Within HSE06, KNbO3 (space group P4mm) is found to have a lattice constant a of 3.955 Å, a lattice constant c of 4.135 Å, a density of 4.621 g/cm³, a mean distance to the nearest neighbour of 2.078 Å, a shortest distance from O to its first shell of neighbours of 1.821 Å and a longest distance from O to its first shell of neighbours of 1.987 Å. Measurements on KNbO3 (P4mm) find a = 3.997, c = 4.063 Å (tetragonal). Measurements on KNbO3 (rhombic, Amm2) find a density of 4.64 g/cm³. triclinic mercury gallium chloride (HgGaCl$_{4}$) (space group P$\bar{1}$) (under uniaxial strain of -2.4% in the [100] direction) was studied in HSE06+D3, where its lattice constant a equals 6.388 Å, its lattice constant b equals 6.712 Å, its lattice constant c equals 9.464 Å, its density equals 3.941 g/cm³, its mean distance to the nearest neighbour equals 2.238 Å and its shortest distance from Hg to its first shell of neighbours equals 2.509 Å. Nb3VSe10 (space group Pm) was studied in r²SCAN+D3(BJ), where its lattice constant a equals 8.136 Å, its lattice constant b equals 4.909 Å, its lattice constant c equals 8.965 Å, its density equals 5.193 g/cm³, its mean distance to the nearest neighbour equals 2.371 Å and its β of the conventional cell equals 91.43 °. trigonal gallium aluminum phosphide (GaAl$_{2}$P$_{3}$) (space group P3m1) (under uniaxial strain of +1.6% in the [0001] direction) was studied in r2SCAN, where its lattice constant a equals 3.853 Å, its lattice constant c equals 9.615 Å, its density equals 2.909 g/cm³, its mean distance to the nearest neighbour equals 2.370 Å, its shortest distance from P to its first shell of neighbours equals 2.368 Å and its longest distance from P to its first shell of neighbours equals 2.393 Å. Within r2SCAN, orthorhombic RuNiCu$_{5}$Al intermetallic (space group Pmm2) (P = 4 GPa) is found to have a lattice constant a of 4.137 Å, a lattice constant b of 5.123 Å, a lattice constant c of 4.415 Å, a density of 8.954 g/cm³, a mean distance to the nearest neighbour of 2.488 Å and a shortest distance from Al to its first shell of neighbours of 2.524 Å. hexagonal tantalum niobium molybdenum sulfide (TaNb$_{2}$MoS$_{8}$) (space group P$\bar{6}$m2) was studied in r²SCAN+D3(BJ), where its lattice constant a equals 3.287 Å, its lattice constant c equals 24.45 Å, its density equals 5.220 g/cm³, its mean distance to the nearest neighbour equals 2.452 Å, its shortest distance from Mo to its first shell of neighbours equals 2.429 Å and its longest distance from Mo to its first shell of neighbours equals 2.429 Å. Sc4Sb3Se (space group Cmmm) was studied in r2SCAN, where its lattice constant a equals 8.207 Å, its lattice constant b equals 11.58 Å, its lattice constant c equals 4.091 Å, its density equals 5.332 g/cm³, its mean distance to the nearest neighbour equals 2.876 Å and its shortest distance from Se to its first shell of neighbours equals 2.853 Å. Within r2SCAN, rhombohedral bismuth telluride (Bi$_{8}$Te$_{3}$) (space group R$\bar{3}$m) (P = 2 GPa) is found to have a lattice constant a of 4.457 Å, a lattice constant c of 65.48 Å, a density of 9.085 g/cm³, a mean distance to the nearest neighbour of 3.072 Å, a shortest distance from Bi to its first shell of neighbours of 3.042 Å and a longest distance from Bi to its first shell of neighbours of 3.240 Å. orthorhombic arsenic monoxide (space group Cmc2$_{1}$) (P = 4.5 GPa) was studied in r²SCAN+D3(BJ), where its lattice constant a equals 10.56 Å, its lattice constant b equals 3.890 Å, its lattice constant c equals 7.798 Å, its density equals 5.654 g/cm³, its mean distance to the nearest neighbour equals 1.781 Å and its mean distance from the O site to its 4 nearest neighbours equals 2.232 Å. rhombohedral niobium molybdenum sulfide (NbMoS$_{4}$) (space group R3m) (P = 4.5 GPa) was studied in r²SCAN+D3(BJ), where its lattice constant a equals 3.213 Å, its lattice constant c equals 34.45 Å, its density equals 5.127 g/cm³, its mean distance to the nearest neighbour equals 2.417 Å, its shortest distance from S to its first shell of neighbours equals 2.399 Å and its longest distance from S to its first shell of neighbours equals 2.438 Å. TaMoSi2C4 (space group P3m1) was studied in r2SCAN, where its lattice constant a equals 3.149 Å, its lattice constant c equals 11.03 Å, its density equals 6.678 g/cm³, its mean distance to the nearest neighbour equals 1.952 Å, its shortest distance from Mo to its first shell of neighbours equals 2.020 Å and its longest distance from Mo to its first shell of neighbours equals 2.128 Å. Within PBEsol, orthorhombic Ti$_{5}$MoFe$_{6}$ intermetallic (space group Immm) (under uniaxial strain of +2.4% in the [100] direction) is found to have a lattice constant a of 4.232 Å, a lattice constant b of 5.809 Å, a lattice constant c of 12.26 Å, a density of 7.384 g/cm³, a mean distance to the nearest neighbour of 2.502 Å and a shortest distance from Fe to its first shell of neighbours of 2.499 Å. Within r2SCAN, trigonal Ga$_{3}$BN$_{2}$P$_{2}$ (space group P3m1) (P = 12 GPa) is found to have a lattice constant a of 3.287 Å, a lattice constant c of 11.14 Å, a density of 4.938 g/cm³, a mean distance to the nearest neighbour of 1.944 Å, a shortest distance from B to its first shell of neighbours of 1.893 Å and a longest distance from B to its first shell of neighbours of 1.949 Å. Rh4AuIn3 (space group P4/mmm) was studied in r2SCAN, where its lattice constant a equals 4.514 Å, its lattice constant c equals 6.401 Å, its density equals 12.13 g/cm³ and its mean distance to the nearest neighbour equals 2.760 Å. Within r2SCAN, orthorhombic Hf$_{4}$Ag$_{3}$PdCu$_{4}$ intermetallic (space group Fmm2) is found to have a lattice constant a of 6.766 Å, a lattice constant b of 6.796 Å, a lattice constant c of 17.18 Å, a density of 11.76 g/cm³ and a mean distance to the nearest neighbour of 2.749 Å. RbCr5S8 (space group C2/m) (+1.5% biaxial strain in the (001) plane) was studied in r2SCAN, where its lattice constant a equals 18.28 Å, its lattice constant b equals 3.551 Å, its lattice constant c equals 8.699 Å, its density equals 3.675 g/cm³, its mean distance to the nearest neighbour equals 2.454 Å and its shortest distance from S to its first shell of neighbours equals 2.362 Å. Experimentally, RbCr5S8 (C2/m) has a = 17.835, b = 3.452, c = 8.654 Å (diffraction, on the paper's own axes).